TiMo2S4Te2 (space group P3m1) | rev-vdW-DF2 | atomic volume 21.1 A^3/atom
CuGa2Te4 (space group Aem2) | r2SCAN+rVV10 | atomic volume 28.7 A^3/atom
NbCo4Pt (space group F-43m), +3% biaxial strain in the (001) plane | PET-OMat-S (machine-learned potential) | atomic volume 13.0 A^3/atom
SnGeP4Te8 (space group C2/m) | r2SCAN+rVV10 | atomic volume 26.9 A^3/atom
CdHgSeTe (space group Pmm2) | DFT (PBEsol) | atomic volume 31.5 A^3/atom
Ta4AlW5 (space group P4/mmm), -2.4% biaxial strain in the (100) plane | r2SCAN meta-GGA | atomic volume 16.1 A^3/atom
Sc2S2Te (space group P-3m1) | PET-OMat-S (machine-learned potential) | atomic volume 23.1 A^3/atom
NdNiAl2 (space group Cmcm), +1% uniaxial strain along [001] | DFT (PBEsol) | atomic volume 18.3 A^3/atom
In3AlP4 (space group R-3m), +1.5% uniaxial strain along [0001] | PET-OMat-S (machine-learned potential) | atomic volume 20.0 A^3/atom
SrSbAsO6 (space group P-31m) | r2SCAN meta-GGA | atomic volume 13.6 A^3/atom
OsSe4 (space group C2/m) | DFT (PBEsol) | atomic volume 21.0 A^3/atom
zinc telluride (ZnTe) (space group P63/mmc) | DFT-LDA | atomic volume 27.4 A^3/atom; vs measured: ZnTe (F-43m): volume 28.22 Å³/atom (diffraction)
Ge2Sn2SeTe3 (space group C2/m) | r2SCAN meta-GGA | atomic volume 28.4 A^3/atom
C3H8ClNO4 (space group P21/c), at 3 GPa | SCAN+rVV10 | atomic volume 7.7 A^3/atom; vs measured: C3H8ClNO4 (P21/c) at ambient pressure: volume 9.71 Å³/atom (293 K, diffraction)
SrPtGa (space group P213) | BEEF-vdW | atomic volume 26.4 A^3/atom
SrAg4Zn (space group P-6m2), +2% biaxial strain in the (0001) plane | DFT-LDA | atomic volume 20.1 A^3/atom